First-principles data

Ga3AlP3As (space group Amm2) ([100] axis strained uniaxially by +1.2%) was studied in GGA-PBE, where its longest P–X distance (X = first-shell neighbor) equals 2.419 angstrom and its mean strain normal to the load axis equals -0.265 %. GeSnO4 (space group P21/c) (+0.8% isotropic strain within the (001) plane) was studied in PET-MAD-S 1.6 (machine-learned potential), where its E_strained − E_unstrained equals 1.497 meV atom⁻¹ and its average in-plane normal stress (+ tensile, − compressive) equals 2.773 GPa. Ag6PAs (space group P4/mmm) was studied in PET-OMAD-S (machine-learned potential), where its elastic modulus C44 equals 32.31 GPa. Within rVV10, B2NAs (space group C2/m) (-3% isotropic strain within the (001) plane) is found to have a lattice parameter along the a axis of 12.72 angstrom, a unit-cell edge length b of 2.583 angstrom, a c-axis lattice parameter of 5.433 angstrom, a mass density of 4.297 g/cm3, an average nearest-neighbor distance of 1.635 angstrom and a shortest N nearest-neighbour distance of 1.446 angstrom. Within GGA-PBE, ScInN2 (space group R-3m) is found to have a volume per atom of 12 Å³/atom. MgCdZn4O6 (space group P2/m) was studied in GGA-PBEsol (remark: doubtful), where its static dielectric constant equals 25. Within LDA, InGaSeTe (space group R3m) (-1.5% isotropic strain within the (0001) plane) (remark: without LO-TO splitting) is found to have a highest optical phonon frequency at Γ of 263 cm-1. Within r²SCAN, ScCu2GaO4 (space group P-3m1) is found to have a m_e* of 0.50 mₑ. Pb2NbTiO6 (space group Pmm2) was studied in MACE-MPA-0 (machine-learned potential), where its E_form equals -2.3 eV/atom. Al2NP (space group P3m1) (-1% isotropic strain within the (0001) plane) was studied in rSCAN, where its computed band gap equals 0.0 eV. Within GGA-PBE, Y2CdSe4 (space group P3m1) (remark: doubtful) is found to have a m_e* of 0.82 mₑ. Within PBE+SOC, a free-standing 2D crystal of HfMoS4 (biaxial in-plane strain ε = +1.5%) is found to have a near-Fermi-level density of states (DOS, window half-width ≈ 0.2 eV) of 0.578 states/eV per atom, an E_strained − E_unstrained of 6.107 meV atom⁻¹ and a mean in-plane stress (σ_xx + σ_yy)/2 (negative in compression) of 1.855 N/m. Within PET-OMat-S (machine-learned potential), InVO3 (space group R3c) (-3.6% uniaxial strain along [0001]) is found to have a volume per atom of 12 Å³/atom. AuCuSn2 (space group R3) was studied in GGA-PBE, where its volume per atom equals 22 Å³/atom. HfZrTiN3 (space group C2/m) ((001)-plane biaxial strain: +1%, cell clamped out of plane) was studied in TPSS, where its near-Fermi-level density of states (DOS, window half-width ≈ 0.4 eV) equals 0.327 states/eV per atom. ScCu2InO4 (space group P-3m1) (+2% isotropic strain within the (0001) plane) was studied in r²SCAN (remark: without LO-TO splitting), where its highest optical phonon frequency at Γ equals 733 cm-1. Within PET-OMat-S (machine-learned potential), RuCoNi2Si8 (space group Cmmm) (remark: without LO-TO splitting) is found to have a highest optical phonon frequency at Γ of 393 cm-1. Within RPBE, Mg3Cd (space group Pm-3m) ([001] axis strained uniaxially by +2.4%) is found to have a lowest ω_opt(Γ) (< 0 if imaginary) of 106.9 cm-1. In experiments on unstrained AgInO2 (3-layer polytype, R-3m), the smallest direct gap is 3.0 eV (powder, diffuse reflectance). delafossite AgInO2 (-2.4% isotropic strain within the (10-10) plane) was studied in HSE06+D4, where its computed minimum direct energy gap equals 2.765 eV. Within mBJ, HfZr3O8 (space group Amm2) is found to have a m_e* of 1.12 mₑ. Within WC, a free-standing 2D crystal of Pt2STe (uniaxial strain of -1% parallel to the shortest primitive vector) is found to have a near-Fermi-level density of states (DOS, window half-width ≈ 0.2 eV) of 0.555 states/eV per atom. In experiments on SrTiO3 (Pm-3m), the electron mass is 1.8 mₑ (roughly, a density-of-states mass, at light doping, below 9 K, from the electronic specific heat, on Nb-doped single crystals). cubic SrTiO3 (space group Pm-3m) was studied in LDA, where its m_e* equals 0.52 mₑ. RuNiAl2 (space group P4/mmm) (+1% isotropic strain within the (110) plane) was studied in GGA-PBEsol, where its near-Fermi-level density of states (DOS, window half-width ≈ 0.2 eV) equals 0.355 states/eV per atom, its mean Fermi speed equals 5.279 10⁵ m/s, its E_strained − E_unstrained equals 2.898 meV atom⁻¹ and its average in-plane normal stress (+ tensile, − compressive) equals 3.858 GPa. PbGe2Te3 (space group P-3m1) was studied in PW91 (remark: doubtful: it includes the strain energy of another functional's geometry), where its E_form equals -0.2 eV/atom.